[WC] HfV3N4 (space group Pm-3m): density of states within about 0.2 eV of the Fermi level = 0.823 states/eV per atom
[PBEsol] TiAl2 (space group Cmmm), +0.75% biaxial strain in the (001) plane: density of states within about 0.2 eV of the Fermi level = 0.449 states/eV per atom, energy relative to the unstrained cell = 1.135 meV/atom, mean in-plane stress, positive in tension = 1.651 GPa
[rev-vdW-DF2] CuO (space group P63mc): density of states within about 0.2 eV of the Fermi level = 1.159 states/eV per atom, mean Fermi velocity = 2.224 10⁵ m/s, energy relative to the I4/mmm structure = 32.66 meV/atom
[optB88-vdW] LaRhGe3 (space group I4mm, tetragonal), -1.5% biaxial strain parallel to (110): density of states within about 0.2 eV of the Fermi level = 0.340 states/eV per atom, energy relative to the unstrained cell = 4.628 meV/atom, mean in-plane stress, positive in tension = -2.392 GPa
[PBE] Pd2GeSi (space group P21/m): density of states within about 0.2 eV of the Fermi level = 0.285 states/eV per atom
[LDA] GeZnSeTe (space group P-6m2, hexagonal) (remark: doubtful): density of states within about 0.2 eV of the Fermi level = 0.148 states/eV per atom
[rev-vdW-DF2] VCoB2 (space group I-4m2, tetragonal), at a pressure of 7.5 GPa: density of states within about 0.2 eV of the Fermi level = 0.482 states/eV per atom
[r2SCAN] IrCu2NiAl4 (space group Pmm2), on the lattice of IrPt2NiAl4: density of states within about 0.2 eV of the Fermi level = 0.310 states/eV per atom
[LDA] Hf2ZrNb2N5 (space group I4mm, tetragonal): density of states within about 0.2 eV of the Fermi level = 0.350 states/eV per atom
[PBEsol] La5N4Sb (space group C2/m, monoclinic), -0.5% biaxial strain parallel to (010): density of states within about 0.2 eV of the Fermi level = 0.188 states/eV per atom, energy relative to the unstrained cell = 0.457 meV/atom, mean in-plane stress, positive in tension = -0.506 GPa
[PBEsol] BaRhAgAs2 (space group I-4m2, tetragonal), +3% equibiaxial strain in (001), other strain components zero: density of states within about 0.2 eV of the Fermi level = 0.643 states/eV per atom, energy relative to the unstrained cell = 18.13 meV/atom, mean in-plane stress, positive in tension = 4.285 GPa
[PBEsol] hcp Hf: density of states within about 0.2 eV of the Fermi level = 0.824 states/eV per atom, mean Fermi velocity = 3.499 10⁵ m/s
[revPBE] GaSb2BBi4 (space group P3m1): density of states within about 0.2 eV of the Fermi level = 0.290 states/eV per atom
[r2SCAN] CdTiO2Se (space group P4/mmm): density of states within about 0.2 eV of the Fermi level = 0.118 states/eV per atom
[r2SCAN] ZrSnSe4, two-dimensional crystal, constrained to the ZrSnS4 lattice: density of states within about 0.2 eV of the Fermi level = 0.138 states/eV per atom
[PBE] Si2CGe (space group Pmm2, orthorhombic): density of states within about 0.2 eV of the Fermi level = 0.127 states/eV per atom
[rev-vdW-DF2] TaMoS3Se (space group P3m1, trigonal), +1% biaxial strain parallel to (0001): density of states within about 0.2 eV of the Fermi level = 0.425 states/eV per atom, energy relative to the unstrained cell = 3.023 meV/atom, mean in-plane stress, positive in tension = 2.402 GPa
[PBEsol] TiPdAgGa (space group F-43m, cubic): density of states within about 0.2 eV of the Fermi level = 0.572 states/eV per atom, mean Fermi velocity = 3.090 10⁵ m/s
[PBE] BiCu2PS2 (space group I4/mmm, tetragonal): density of states within about 0.2 eV of the Fermi level = 0.759 states/eV per atom
[WC] LiPtInGa (space group F-43m, cubic), constrained to the LiPtAgGa lattice: density of states within about 0.2 eV of the Fermi level = 0.237 states/eV per atom, mean Fermi velocity = 10.57 10⁵ m/s
[r2SCAN+rVV10] B11 TiCu: density of states within about 0.2 eV of the Fermi level = 0.566 states/eV per atom, mean Fermi velocity = 4.045 10⁵ m/s
[PBE] TiV (space group P-6m2, hexagonal): density of states within about 0.2 eV of the Fermi level = 1.738 states/eV per atom, mean Fermi velocity = 2.477 10⁵ m/s
[PBE] BaYAs (space group I4/mmm, tetragonal): density of states within about 0.2 eV of the Fermi level = 1.061 states/eV per atom
[PBEsol] IrCoNiSi6 (space group Imm2): density of states within about 0.2 eV of the Fermi level = 0.262 states/eV per atom
[PBEsol] V4Fe4CO (space group Pmmm), on the lattice of Mn4Fe4CO: density of states within about 0.2 eV of the Fermi level = 1.143 states/eV per atom, spin polarisation near the Fermi level = -29.26 %, largest spin moment on one atom = 1.853 μB
[PBE] W2Mo (space group P-3m1, trigonal), +3% equibiaxial strain in (0001), other strain components zero: density of states within about 0.2 eV of the Fermi level = 0.511 states/eV per atom, mean Fermi velocity = 7.273 10⁵ m/s, energy relative to the unstrained cell = 56.19 meV/atom, mean in-plane stress, positive in tension = 17.54 GPa
[PBE] InTe2 (space group P-3m1, trigonal), +2% biaxial strain parallel to (001): density of states within about 0.2 eV of the Fermi level = 0.581 states/eV per atom, energy relative to the unstrained cell = 4.118 meV/atom, mean in-plane stress, positive in tension = 1.126 GPa
[TPSS] Pd6SiGe2 (space group P-6, hexagonal): density of states within about 0.2 eV of the Fermi level = 0.228 states/eV per atom
[r2SCAN+SOC] gray antimony (Sb) (remark: doubtful): density of states within about 0.2 eV of the Fermi level = 0.065 states/eV per atom
[PBE] Ni4SiGe3 (space group Pm, monoclinic): density of states within about 0.2 eV of the Fermi level = 0.321 states/eV per atom
[AM05] Mn2P (space group P-62m, hexagonal), in the ferromagnetic phase: density of states within about 0.2 eV of the Fermi level = 0.893 states/eV per atom, spin polarisation near the Fermi level = 45.28 %, largest spin moment on one atom = 2.531 μB [experimental value: Mn2P (P-62m): ordered moment 0.84 μB (for Mn, the largest, on two thirds of the pyramidal Mn, by neutron diffraction, on a polycrystal)]
[LDA] ZrTiSi2 (space group Pmn21, orthorhombic), -2.4% biaxial strain parallel to (001): density of states within about 0.2 eV of the Fermi level = 0.309 states/eV per atom